Compound  Space group  System  Theory  Remark  Formation enthalpy [eV/atom]  expt.
K₂Na₂OBr₂  #139  -  PBE+D3(BJ)  -  -1.5  -
Hf₃SnS₈  -  freestanding sheet  PBE  -  -1.2  -
Ge2SSe  P21/c  -  LDA  -  -0.3  -
TiReS2Se2  P-6m2  -  LDA  doubtful: it includes the strain energy of another functional's geometry  -0.7  -
HfMoC₂  #123  -  MACE-MPA-0 (machine-learned potential)  -  -0.4  -
Sc₂CN  #123  -  PET-MAD-S 1.6 (machine-learned potential)  -  -1.3  -
Na₂YTe₂F  #65  -  PBE  doubtful: it includes the strain energy of another functional's geometry  -1.7  -
InGa2Al3N6  Cm  -  MACE-MPA-0 (machine-learned potential)  -  -0.9  -
Hf₂TiC₃  #139  -  PET-MAD-S 1.6 (machine-learned potential)  -  -1.1  -
SrLa  #65  -  AM05  -  0.1  -
Co₂CuAg  #156  -  LAK  doubtful: it includes the strain energy of another functional's geometry  0.3  -
B1 silver chloride  -  -  PBE+D3  doubtful  -0.5  formation enthalpy = -127.1 kJ/mol (298 K)
Sr₃Nb₂ZrO₉  #164  -  PBEsol  -  -3.1  -
Al3P2As  P-3m1  -  PBEsol  -  -0.3  -
In₂O₃ (indium oxide)  #164  -  r2SCAN+D4  -  -1.7  In2O3 (Ia-3): formation enthalpy = -925.8 kJ/mol (298 K, Kubaschewski thermochemical tables)
Ba₃Mn₂O₅F₂  #139  -  PBE+U  -  -2.9  -